{"compound": "orthorhombic CrO₈V₃", "space_group": "Immm", "method": "LDA", "net magnetization [μB per atom]": 0.41}
{"compound": "cubic Ge₃V", "space_group": "Pm3̄n", "system": "+1.6% uniaxial strain along [111]", "method": "GGA-PBEsol", "net magnetization [μB per atom]": 0.39}
{"compound": "hexagonal MnS", "space_group": "P6₃/mmc", "system": "+3.38% shear strain between [1-100] and [0001]", "method": "r²SCAN", "net magnetization [μB per atom]": 0.00}
{"compound": "monoclinic HfO₄V", "space_group": "P2₁/c", "system": "-0.8% uniaxial strain along [010]", "method": "GGA-PBEsol", "net magnetization [μB per atom]": 0.17}
{"compound": "Co3Sn2S2", "space_group": "R-3m", "system": "spins alternating (0001) planes", "method": "GGA-PBE", "net magnetization [μB per atom]": 0.00, "expt.": "Co3Sn2S2 (shandite, R-3m): saturation moment per atom 0.1329 μB (magnetometry)"}
{"compound": "rhombohedral F₁₂HfK₂Mn₃", "space_group": "R3̄m", "method": "PBE+U", "net magnetization [μB per atom]": 0.28}
{"compound": "orthorhombic Al₃CoTiW", "space_group": "Amm2", "method": "r²SCAN", "net magnetization [μB per atom]": 0.19}
{"compound": "monoclinic LiMnO₆Si₂", "space_group": "C2/c", "method": "PBE+U", "net magnetization [μB per atom]": 0.40}
{"compound": "monoclinic Ir₄Mo₂NbSi₄Ta", "space_group": "Pm", "system": "-2.4% biaxial strain in the (001) plane, other dimensions held", "method": "GGA-PBEsol", "net magnetization [μB per atom]": 0.01}
{"compound": "ilmenite-type MnNiO3", "space_group": "R-3", "system": "+1.6% biaxial strain in the (0001) plane", "method": "r²SCAN", "net magnetization [μB per atom]": 0.20, "expt.": "unstrained MnNiO3 (ilmenite, R-3): saturation moment per atom 0.14 μB (approximate, per formula unit)"}
{"compound": "tetragonal Cu₂NNi₂", "space_group": "P4/mmm", "system": "+1.6% uniaxial strain along [110]", "method": "HSE", "net magnetization [μB per atom]": 0.19}
{"compound": "trigonal CrN₃SiZr", "space_group": "P3m1", "method": "GGA-PBE", "net magnetization [μB per atom]": 0.00}
{"compound": "monoclinic Co₂FeTe₄", "space_group": "C2/m", "method": "WC", "net magnetization [μB per atom]": 0.20}
{"compound": "Sr3ScCrO6", "space_group": "R-3c", "method": "r²SCAN", "net magnetization [μB per atom]": 0.00}
{"compound": "TiNbCo4", "space_group": "F-43m", "system": "+0.75% biaxial strain in the (001) plane", "method": "LDA", "net magnetization [μB per atom]": 0.00}
{"compound": "orthorhombic BaFe₂I₂P₂", "space_group": "Immm", "system": "spins alternating (100) planes", "method": "GGA-PBEsol", "net magnetization [μB per atom]": 0.00}
{"compound": "orthorhombic Br₂MnO₂Ti", "space_group": "Pmm2", "system": "+1% biaxial strain in the (001) plane", "method": "rev-vdW-DF2", "net magnetization [μB per atom]": 0.83}
{"compound": "cubic O₃RuSr", "space_group": "Pm3̄m", "method": "GGA-PBEsol", "remark": "doubtful", "net magnetization [μB per atom]": 0.28, "expt.": "O3RuSr (orthorhombic): saturation moment per atom 0.28 μB (low temperature)"}
{"compound": "Hf2TiWO8", "space_group": "Pmmm", "method": "GGA-PBEsol", "remark": "doubtful", "net magnetization [μB per atom]": 0.08}
{"compound": "hexagonal BiCr₂P", "space_group": "P6̄m2", "method": "r²SCAN+rVV10", "net magnetization [μB per atom]": 1.65}
{"compound": "monoclinic CdCo₂O₃", "space_group": "C2/m", "method": "PBEsol+U", "net magnetization [μB per atom]": 0.00}
{"compound": "tetragonal Na₂OSb₂Ti₂", "space_group": "I4/mmm", "system": "+1.2% biaxial strain in the (110) plane", "method": "LDA", "net magnetization [μB per atom]": 0.00}
{"compound": "tetragonal FeNi₆Pt", "space_group": "P4/mmm", "method": "GGA-PBEsol", "net magnetization [μB per atom]": 0.87}
{"compound": "cubic MnTe", "space_group": "F4̄3m", "system": "at 3 GPa", "method": "r²SCAN", "net magnetization [μB per atom]": 2.50}
{"compound": "orthorhombic AgCoCu", "space_group": "Imm2", "system": "at 3 GPa", "method": "LDA", "net magnetization [μB per atom]": 0.55}
{"compound": "Cs3MnBr5", "space_group": "I4/mcm", "method": "r²SCAN", "net magnetization [μB per atom]": 0.56}
{"compound": "orthorhombic AuB₄Gd₃", "space_group": "Immm", "method": "PBE+U", "net magnetization [μB per atom]": 2.76}
{"compound": "tetragonal AlFe₂Mn", "space_group": "I4/mmm", "method": "GGA-PBEsol", "net magnetization [μB per atom]": 0.00, "expt.": "AlFe2Mn (Fm-3m): saturation moment per atom 0.33 μB (spontaneous magnetisation)"}
{"compound": "rhombohedral FeGe₄Mn₃", "space_group": "R3", "system": "at 2 GPa", "method": "GGA-PBE", "net magnetization [μB per atom]": 0.89}
{"compound": "cubic CoFe", "space_group": "Pm3̄m", "system": "on the lattice of BeCo", "method": "GGA-PBE", "net magnetization [μB per atom]": 2.00, "expt.": "unstrained CoFe (ordered CsCl type, Pm-3m): saturation moment per atom 2.5 μB (298 K, atomically ordered, approximate value)"}
{"compound": "Sr2MnOsO6", "space_group": "I4/m", "method": "PBE+U", "net magnetization [μB per atom]": 0.30}
{"compound": "orthorhombic FeNi₂Rh", "space_group": "Pmm2", "method": "optB86b-vdW", "net magnetization [μB per atom]": 1.18}